tetragonal FeCu₇ (I4/mmm) by r2SCAN meta-GGA (remark: doubtful: it includes the strain energy of another functional's geometry) -> formation enthalpy 0.10 eV per atom
Ni2CuSn (Fm-3m) by optB88-vdW -> mean atomic volume 13.6 Å³ per atom; vs experiment: volume 13.05 Å³/atom (diffraction)
tetragonal SnNiPt₂ (P4/mmm) by DFT-LDA -> density of states N(E) averaged over approximately EF ± 0.2 eV 0.386 states/eV per atom, average electron speed at the Fermi level 2.404 10⁵ m/s
Ag5Pt2 (I4/mmm) by r2SCAN meta-GGA -> formation enthalpy 0.00 eV per atom
rhombohedral Ti₃Ge₂SiN₈ (R3m) by SevenNet-0 (machine-learned potential) -> lowest optical phonon frequency at Γ (imaginary shown as negative) 104.3 cm^-1
tetragonal Bi₂AuAgSr₂ (P-4m2), -1% uniaxial strain along [100] by v2-sregTM -> calculated Eg 0.00 eV
orthorhombic Pd₃Co (Pmmn), spins up-up-down-down by r²SCAN-L -> density of states N(E) averaged over approximately EF ± 0.4 eV 1.382 states/eV per atom, maximum local spin moment 2.133 Bohr magnetons, total energy relative to the calculation initialised with parallel magnetic moments 145.3 meV per Co atom; vs experiment: Pd3Co (phase not stated): ordered moment 1.92 μB (for Co, neutron diffraction)
trigonal ZnGeF₆ (P-31c) by HSE06+BSE -> binding energy E_bind of the lowest momentum-direct exciton 1.481 eV, reflectivity at 589 nm 4.879 %, n(589 nm) 1.567
rhombohedral PbBaPCl (R3m) by DFT (PBEsol) -> average electron effective mass 0.30 m0
monoclinic InAlPSb (Pm) by MS-B86bl -> reciprocal of the direction-averaged inverse hole effective mass 0.171 m0
EuAuAg (C2/m) by DFT (PBEsol) -> calculated Eg 0.00 eV
tetragonal Zn₂CuCaSe₄ (I-42m) by DFT (PBEsol) (remark: doubtful: the average over energy may be far from the value at the Fermi level itself, and can even change the other way) -> density of states N(E) averaged over approximately EF ± 0.2 eV 0.933 states/eV per atom
TiVGe (I4/mmm), +4.5% shear strain between [100] and [001] by MACE-MPA-0 (machine-learned potential) -> strain energy 7.292 meV per atom, τ 3.340 GPa
Ta3WO8 (I4/mmm) by r²SCAN+D3(BJ)-ATM -> calculated Eg 0.00 eV
trigonal TaCrMo₂N₄ (P-3m1) by MACE-MPA-0 (machine-learned potential) -> c44 150.0 GPa, Voigt-Reuss-Hill Poisson ratio ν_VRH 0.317, vL (polycrystal) 7.818 km/s, shear sound speed (polycrystalline) 4.048 km/s, Debye temperature from elastic constants 628.3 K
tetragonal Cu₂In₂Sr₃O₅Se₂ (I4/mmm) by SevenNet-l3i5 (machine-learned potential) (remark: without LO-TO splitting) -> maximum zone-center phonon frequency (no LO-TO splitting) 678 cm^-1
tetragonal Zr₄N₂O₅ (I4cm), +2% biaxial strain in the (110) plane by optB88-vdW -> calculated lowest direct bandgap 2.547 eV
cubic Ag₄TeO₄S (P2₁3) by r2SCAN meta-GGA -> calculated Eg 1.25 eV
CeCuPb (P63/mmc) by TASK -> density of states N(E) averaged over approximately EF ± 0.2 eV 1.671 states/eV per atom, spin polarization ratio near the Fermi energy 93.95 %, maximum local spin moment 0.940 Bohr magnetons
MoSnTe4 (Cmc21), on the lattice of ZrSnTe4 by rev-vdW-DF2 -> calculated Eg 0.00 eV
CsYbSe2 (P63/mmc) by HSE06 hybrid DFT -> unit-cell edge length a 4.172 angstrom, unit-cell edge length c 16.60 angstrom, density ρ 6.156 g/cm³, mean NN distance 3.027 angstrom; vs experiment: a = 4.147, c = 16.505 Å (hexagonal delafossite-type, AA stacking, single crystal, 100 K, single-crystal X-ray diffraction)
ZrCrSi4C6 (Pmm2), -1% uniaxial strain along [001] by r2SCAN meta-GGA -> density of states N(E) averaged over approximately EF ± 0.4 eV 0.142 states/eV per atom, spin polarization ratio near the Fermi energy 58.47 %, maximum local spin moment 2.108 Bohr magnetons, strain energy 0.908 meV per atom, uniaxial stress σ (positive in tension) -2.514 GPa
orthorhombic VAlO₄ (Cmcm) by MS1 -> calculated lowest direct bandgap 3.636 eV
hexagonal Mo₂WSe₆ (P-6m2), +3% biaxial strain in the (0001) plane, other dimensions held by HSE06+D3 -> calculated Eg 1.08 eV
orthorhombic PtCe (Cmcm) by DFT-LDA -> density of states N(E) averaged over approximately EF ± 0.2 eV 3.080 states/eV per atom, average electron speed at the Fermi level 1.267 10⁵ m/s, spin polarization ratio near the Fermi energy 42.65 %, maximum local spin moment 0.329 Bohr magnetons
γ-CuTi-type AgTi, +1.6% uniaxial strain along [110], other dimensions held by LAK -> density of states N(E) averaged over approximately EF ± 0.2 eV 0.365 states/eV per atom
hexagonal GaNiTi₄N₂ (P-6m2), -1% uniaxial strain along [1-100] by BLYP -> density of states N(E) averaged over approximately EF ± 0.2 eV 0.743 states/eV per atom
hexagonal MoSnS₂Te₂ (P-6m2) by BEEF-vdW -> lowest optical phonon frequency at Γ (imaginary shown as negative) -82.42 cm^-1
trigonal Tm₂O₂S (P-3m1) by LDA (VWN) -> net spin moment 0.80 μB/atom
orthorhombic Sc₄SiSe₃ (Cmmm) by DFT (PBEsol) -> formation enthalpy -1.50 eV per atom
hexagonal In₃Fe₂Ce (P6/mmm) by DFT-LDA (remark: doubtful) -> net spin moment 0.00 μB/atom
NbCu2Al (P4/mmm) by HSE06 hybrid DFT -> mean atomic volume 13.9 Å³ per atom